DFT results

compound	symmetry	case	method	remark	result	measured
Sb2Ga2PAs3	#160	-	PBEsol	-	density of states within about 0.2 eV of the Fermi energy 0.291 states/eV per atom	-
ZrHfCa2O6	#225	-	SevenNet-0 (machine-learned potential)	-	volume 14 A^3/atom	-
In4AlSb5	R3m	-	PET-OMAD-S (machine-learned potential)	-	c44 18.98 GPa	-
SrO	#129	-	rigid-ion Morse (force field)	doubtful: it relaxed to a cell whose proportions differ from the given one's by over 8%	volume 15 A^3/atom	SrO (Fm-3m): volume = 17.01 Å³/atom (diffraction)
CsInBrF2	Imm2	-	PET-MAD-S 1.6 (machine-learned potential)	-	enthalpy of formation -2.3 eV atom⁻¹	-
VAlGeN	#187	pressure: 1.5 GPa	LDA	-	volume 14 A^3/atom	-
BiLi3S3	#161	pressure: 20 GPa	r2SCAN	-	volume 14 A^3/atom	-
monoclinic WO3	#14	(001) in-plane biaxial strain of -2%	PBEsol	-	energy relative to the unstrained structure 2.871 meV/atom; average in-plane stress (tensile positive) -1.625 GPa	-
Zr2PbBaO6	#25	-	SevenNet-0 (machine-learned potential)	-	bulk modulus K 128 GPa	-
Al3Ga2ScN6	#156	-	PBEsol	-	enthalpy of formation -1.2 eV atom⁻¹	-
Sn4SSe3	P4/mmm	-	PBEsol	-	crystallographic density D_x 6.036 g/cm³; mean nearest-neighbour (NN) spacing 2.920 Å; a 4.161 Å; unit-cell edge length c 11.82 Å; ⟨d_NN⟩ (Sn site, 6-fold coordination) 2.947 Å	-
InTe	-	sheet	HSE06@PBE	-	calculated VBM–CBM gap 2.3 eV	-
ordered Ge1.5Si1.5N4	#6	pressure: 4 GPa	PBEsol	-	electron effective mass m* 0.38 m_0	-
In4P2AsSb	#115	(001) in-plane biaxial strain of -0.75%	MACE-MPA-0 (machine-learned potential)	without LO-TO splitting	highest optical phonon frequency at Γ 301 cm-1	-
Ag2Bi	R-3m	on the lattice of Ag2In	PBEsol	-	mean nearest-neighbour (NN) spacing 2.820 Å; ⟨d_NN⟩ (Bi site, 12-fold coordination) 3.030 Å	-
B1 AlN	-	+3.6% shear deformation between [001] and [110]	GW (G0W0 from PBE)	-	calculated VBM–CBM gap 5.6 eV	unstrained AlN (2H, P63mc): band gap = 6.2 eV (300 K)